Simulation summary

Crystal & Space group & System & Theory & Remark & Result & measured \\
\hline
V$_{3}$Se$_{2}$ & I4/mmm & using the Nb$_{3}$Se$_{2}$ cell parameters & vdW-DF-cx & - & mean density of states in a window of roughly ±0.2 eV centred on E$_{F}$ 1.075 states/eV per atom & - \\
Ba$_{3}$Sr$_{3}$S$_{2}$Se$_{4}$ & Cm & - & PBEsol & doubtful & effective mass of electrons 0.40 mₑ & - \\
Mg$_{6}$ZrTe$_{8}$ & Fm$\bar{3}$m & - & r2SCAN & - & lowest ω$_{opt}$(Γ) (< 0 if imaginary) 35.90 cm^-1; isotropic average of the lattice thermal conductivity tensor at 300 K 1.056 W/(m·K); Tr(κ$_{L}$)/3 at 300 K with zero isotopic mass variance 1.060 W/(m·K) & - \\
Na$_{2}$Li$_{2}$TiO$_{4}$ & C2/m & - & PBEsol & - & E$_{form}$ -2.25 eV atom⁻¹ & - \\
GeSc$_{2}$S$_{4}$ & R3m & - & r2SCAN+rVV10 & - & average volume per atom 21.8 Å^3/atom & - \\
InPbCrF$_{6}$ & P3 & - & rVV10 & - & average volume per atom 15.1 Å^3/atom & - \\
ordered Mg$_{0.6}$Zn$_{0.4}$Se$_{0.4}$Te$_{0.6}$ & R3m & +3% biaxial strain parallel to (10$\bar{1}$0), zero out-of-plane strain & PBEsol & - & strain energy 15.57 meV atom⁻¹; average of the two in-plane principal stresses (tension taken as positive) 2.746 GPa & - \\
elemental selenium & R$\bar{3}$ & - & r2SCAN+D3(BJ)+SOC & - & calculated minimum direct band gap 1.683 eV & Se (P3221): smallest direct gap 1.95 eV (at an unstated temperature) \\
Zr2Co2Au & Immm & - & HSE06 & doubtful: it relaxed to a cell whose proportions differ from the given one's by over 8% & lowest ω$_{opt}$(Γ) (< 0 if imaginary) -317.1 cm^-1 & - \\
InAl$_{2}$P$_{2}$N & Imm2 & - & PBEsol & - & average volume per atom 18.2 Å^3/atom & - \\
W$_{2}$MnCr$_{3}$ & Amm2 & - & optB88-vdW & doubtful: it includes the strain energy of another functional's geometry & E$_{form}$ 0.09 eV atom⁻¹ & - \\
Pb$_{6}$S$_{5}$Te & C2/m & - & PBEsol & without LO-TO splitting & highest optical phonon frequency at Γ 211 cm^-1 & - \\
Li$_{4}$HgP$_{2}$ & R$\bar{3}$m & - & PBEsol & - & E$_{form}$ -0.53 eV atom⁻¹ & - \\
TiNH & F$\bar{4}$3m & - & PBEsol & - & calculated band gap 0.32 eV & - \\
Na2YBiTe3Se & Pm & -1% biaxial strain in the (010) plane & HSE06 & - & calculated minimum direct band gap 2.266 eV & - \\
ordered Sc$_{0.4}$In$_{0.4}$Ga$_{0.2}$N & R$\bar{3}$m & - & r2SCAN & - & calculated band gap 2.10 eV & - \\
Cs2Ag2TiS4 & C222 & - & PET-MAD-S 1.6 (machine-learned potential) & - & lowest ω$_{opt}$(Γ) (< 0 if imaginary) 26.18 cm^-1 & - \\
CaTl2Br4 & C2/m & - & r2SCAN & without LO-TO splitting & highest optical phonon frequency at Γ 199 cm^-1 & - \\
Y4CNS2 & P2/m & - & PBEsol & - & θ$_{D}$ from the mean sound velocity 506.7 K & - \\
ZrNi2Zn3 & P6/mmm & - & PET-OMat-S (machine-learned potential) & - & G$_{H}$ 64.87 GPa; E$_{Hill}$ 167.4 GPa; stiffness matrix element C11 215.2 GPa; stiffness matrix element C12 93.22 GPa; stiffness matrix element C13 83.68 GPa; stiffness matrix element C33 243.8 GPa & - \\
ordered Fe$_{3}$Al$_{0.5}$Ga$_{0.5}$Si$_{2}$ & I4/mmm & uniaxial strain ε = -1.5% along [001] & r2SCAN & - & a-axis length 3.910 Å; c-axis lattice parameter 16.47 Å; density 7.175 g cm⁻³; average nearest-neighbor distance 2.358 Å; shortest bond length from Ga to its first coordination sphere 2.454 Å; longest Ga bond length in the first coordination shell 2.765 Å & - \\
ordered Sn$_{0.375}$Ge$_{0.25}$Si$_{0.375}$ & P3m1 & - & PBEsol & without LO-TO splitting & highest optical phonon frequency at Γ 363 cm^-1 & - \\
InAl$_{2}$GaAsBi$_{3}$ & Pm & - & PET-MAD-S 1.6 (machine-learned potential) & without LO-TO splitting & highest optical phonon frequency at Γ 311 cm^-1 & - \\
Rb$_{2}$NaInBr$_{4}$ & P2/m & - & vdW-DF2 & - & average volume per atom 38.5 Å^3/atom & - \\
NaBaAgSnSe$_{4}$ & I$\bar{4}$ & - & r2SCAN & - & E$_{form}$ -1.10 eV atom⁻¹ & - \\
BaAl2S2Se2 & Cccm & - & PET-OMat-S+D3(BJ) (machine-learned potential) & - & K$_{0}$ 34 GPa & - \\
ScRhS & F$\bar{4}$3m & - & r2SCAN & - & average volume per atom 17.2 Å^3/atom & - \\
zinc silicon nitride & R$\bar{3}$m & at 2 gigapascals & PET-OMat-S+D3(BJ) (machine-learned potential) & - & isotropic average of the lattice thermal conductivity tensor at 300 K 14.13 W/(m·K); κ$_{lat}$ ⊥ c at 300 K 16.97 W/(m·K); κ$_{L}$ along the c axis at 300 K 8.448 W/(m·K); Tr(κ$_{L}$)/3 at 300 K with zero isotopic mass variance 14.57 W/(m·K) & - \\
YSc$_{5}$AlN$_{7}$ & R3m & uniaxial strain ε = -2% along [1$\bar{1}$00] & MACE-MPA-0 (machine-learned potential) & - & average volume per atom 11.4 Å^3/atom & - \\
MoAs2 & Cmc21 & - & r2SCAN & - & shear sound speed (polycrystalline) 3.661 km/s; θ$_{D}$ from the mean sound velocity 467.9 K & - \\
ordered Mg$_{0.5}$Cd$_{0.5}$SiP$_{2}$ & I$\bar{4}$ & (001) biaxial strain, ε = +2.4% & HSE06 & - & lowest ω$_{opt}$(Γ) (< 0 if imaginary) 93.59 cm^-1 & - \\
Tl$_{3}$InP$_{2}$As$_{2}$ & C2 & - & PBEsol & - & average volume per atom 28.2 Å^3/atom & - \\